First-principles data

| Formula | Symmetry | System | Method | Mean atomic volume [Å^3/atom] | expt. |
|---|---|---|---|---|---|
| GeC7 | P-43m | under biaxial strain of +0.5% in the (001) plane | DFT-PBE | 7.3 | - |
| V2Se8I | I422 | -1.5% [110] uniaxial strain | RPBE | 28.8 | - |
| Ag6BSi2 | P-62m | - | DFT-PBE | 16.0 | - |
| tetrataenite (NiFe) | - | -0.8% [001] uniaxial strain | EAM (force field) | 11.3 | unstrained NiFe (P4/mmm): volume = 11.49 Å³/atom (diffraction) |
| GeSi6C7 | R3m | - | DFT-PBE | 10.7 | - |
| Co3Al4 | C2/m | - | DFT-PBEsol | 13.8 | - |
| TiSi2O6 | C222 | -1.5% biaxial strain in the (001) plane | DFT-PBEsol | 15.6 | - |
| rutile MgF2 | P42/mnm | -3.6% biaxial strain in the (001) plane | PET-OMAD-S+D3(BJ) (machine-learned potential) | 10.3 | unstrained MgF2 (P42/mnm): volume = 10.73 Å³/atom (diffraction) |
| PbHgSe2 | R-3m | - | SevenNet-l3i5 (machine-learned potential) | 27.0 | - |
| sphalerite zinc telluride | - | - | DFT-PBEsol | 27.9 | volume = 28.22 Å³/atom (diffraction) |
| PtCo7Ge7Si | Cm | under biaxial strain of -3% in the (010) plane | PET-OMat-S (machine-learned potential) | 13.4 | - |
| indium (In) | Fm-3m | - | DFT-r2SCAN | 26.1 | In (I4/mmm): volume = 26.02 Å³/atom (diffraction) |